First-principles data

PBE run on In4Ga2P3As3 (P1), neutral In-on-P antisite (site 2 of 3), simulation box of 24 atoms finished: theoretical energy separation between the highest filled and lowest empty states = 0.000 eV
PBEsol run on Ti2HfCN2 (P3m1), neutral vacancy on the Hf sublattice, simulation box of 24 atoms finished: density of states within about 0.4 eV of the Fermi energy = 0.263 states/eV per atom
SevenNet-l3i5 (machine-learned potential) run on Nb3CN2 (P-6m2) (remark: without LO-TO splitting) finished: highest phonon wavenumber at q = 0 (without LO–TO splitting) = 652 cm-1
PET-OMat-S+D3(BJ) (machine-learned potential) run on tetragonal CsAuCl3 perovskite (I4/mmm), neutral Cs vacancy, 30-atom cell, from the pure elements finished: formation energy = 4.86 eV
revTPSS run on In5P3As2 (Cm) finished: theoretical widest gap in the density of states around E_F = 0.300 eV, theoretical energy separation between the highest filled and lowest empty states = 0.300 eV; vs observed: In5P3As2 (alloy, F-43m): band gap 0.93 eV (film, 4 K, photoluminescence)
LDA run on SmTe (samarium monotelluride) (P6_3/mmc) finished: unit-cell parameter a = 4.393 Å, lattice parameter c = 7.599 Å, density ρ = 7.269 g/cc, nearest-neighbor distance averaged over all atoms = 3.169 Å, shortest nearest-neighbor distance = 3.169 Å; vs observed: SmTe (NaCl type, Fm-3m): density 6.4391 g/cm³ (powder, 300 K, X-ray diffraction)
PBEsol run on rock-salt PbTe (Fm-3m), As substituting for Te, 1 in 16 finished: unit-cell parameter a = 6.391 Å, average bond length at the dopant site (6 nearest neighbors) = 3.017 Å, per-atom volume change ΔV/V_0 = -1.894 %
PBE+D3(BJ) run on Ta2PdS6 (tantalum palladium sulfide) (C2/m), neutral vacancy on the S sublattice (site 2 of 3), simulation box of 27 atoms finished: average outward displacement of the defect's nearest neighbors = 0.079 Å, maximum host-atom displacement = 0.169 Å
PET-MAD-S 1.6+D3(BJ) (machine-learned potential) run on GaB2N2As (Cm) finished: formation enthalpy = -0.27 eV per atom
PBE+D4 run on Ba3P4 (barium phosphide) (Fdd2), (010) slab, film 18.3 angstroms in thickness (remark: doubtful: it includes the strain energy of another functional's geometry) finished: surface energy = 0.58 J m⁻²
r2SCAN run on NaScO2 (sodium scandium oxide) (I4_1/amd), Zr at the Sc position, 1 out of 8 (remark: doubtful: the moment doesn't fit the electron count, so bands are partly filled on this k-mesh) finished: total spin moment per cell = 0.515 μB, largest on-site spin moment = 0.151 μB
LDA run on TiSiO4 (titanium orthosilicate) (Pmn2_1) finished: theoretical widest gap in the density of states around E_F = 1.569 eV, theoretical energy separation between the highest filled and lowest empty states = 1.569 eV
PBEsol run on CoCr2O4 (I41/amd), Sb substituting for Co, 1 in 4 finished: ΔE_sub = 1.70 eV
PET-MAD-S 1.6 (machine-learned potential) run on Ga6AsP2Sb3 (P31m) finished: formation enthalpy = -0.29 eV per atom
PBEsol run on GeO2 (germanium dioxide) (C222_1) finished: atomic volume = 16.4 Å^3/atom; vs observed: GeO2 (P42/mnm): volume 9.23 Å³/atom (diffraction)
PBEsol run on MnZnO3 (R32), Pr substituting for Mn, 1 in 8 finished: total spin moment per cell = 2 μB, largest on-site spin moment = 2.256 μB
PBE run on ScAlZnO4 (scandium aluminum zinc oxide) (R3m) finished: density ρ = 4.287 g/cc, nearest-neighbor distance averaged over all atoms = 1.947 Å, mean interatomic distance between scandium and its 6 nearest neighbouring atoms = 2.141 Å
PBE run on Y2HfO5 (yttrium hafnium oxide) (Cmcm), (001) slab, film 5.4 angstroms in thickness finished: nearest-neighbor distance averaged over all atoms = 2.074 Å, geometric slab thickness excluding atomic radii = 3.565 Å, shortest nearest-neighbor distance = 1.985 Å
r2SCAN run on CuAl2-type iron distannide, (101) slab, film 4.1 angstroms in thickness (remark: not the ground state) finished: work function Φ = 4.31 eV
PBEsol run on LiSr2Ge3 (lithium strontium germanide) (Pnnm), (010) slab, film 5.9 angstroms in thickness finished: density of states within about 0.2 eV of the Fermi energy = 0.185 states/eV per atom
PBEsol run on Ge2STe (R3m), (11-20) slab, film 4.0 angstroms in thickness finished: nearest-neighbor distance averaged over all atoms = 2.519 Å, geometric slab thickness excluding atomic radii = 2.233 Å, shortest nearest-neighbor distance = 2.429 Å
PBEsol run on intermetallic MnFe2Co (P3m1), (11-20) slab, film 4.9 angstroms in thickness (remark: doubtful: the cells may differ in a second way, such as a distortion that only some of them made, so their differences needn't come from the stated change) finished: density of states within about 0.2 eV of the Fermi energy = 2.008 states/eV per atom
PET-OMat-S (machine-learned potential) run on Hf2TiCN2 (Imm2) finished: formation enthalpy = -1.54 eV per atom
r2SCAN run on Hf5ZrN6 (hafnium zirconium nitride) (P-3m1), neutral Zr-on-Hf antisite (site 2 of 3), simulation box of 36 atoms finished: density of states within about 0.4 eV of the Fermi energy = 0.298 states/eV per atom
BLYP run on Fe2CoNi (P4/mmm), (110) surface, 4.1 Å film finished: largest on-site spin moment = 2.873 μB
PBEsol run on Li2TaNbO6 (lithium tantalum niobium oxide) (R3), neutral vacancy on the Li sublattice (site 1 of 2), simulation box of 40 atoms finished: average outward displacement of the defect's nearest neighbors = 0.103 Å, maximum host-atom displacement = 0.127 Å
PBE run on YScInN3 (yttrium scandium indium nitride) (I4mm), (110) slab, film 9.5 angstroms in thickness finished: VBM depth below vacuum = 3.71 eV
PBEsol run on B2 RuAl (Pm-3m), neutral Al vacancy, 32-atom cell finished: density of states within about 0.4 eV of the Fermi energy = 0.846 states/eV per atom
PET-OMat-S (machine-learned potential) run on FeCoB2 (iron cobalt boride) (P2_1/m) finished: atomic volume = 7.8 Å^3/atom
PBE run on InSb (indium antimonide), (110) slab, film 7.0 angstroms in thickness finished: electron affinity (EA) = 4.27 eV; vs observed: electron affinity 4.59 eV (single crystal, (110) face, photoelectric threshold minus gap)
r2SCAN run on NiAl2 (P-3m1), neutral H interstitial, 27-atom cell finished: density of states within about 0.4 eV of the Fermi energy = 0.377 states/eV per atom
optB88-vdW run on GeSiO4 (Cmmm) finished: theoretical minimum direct energy gap = 2.896 eV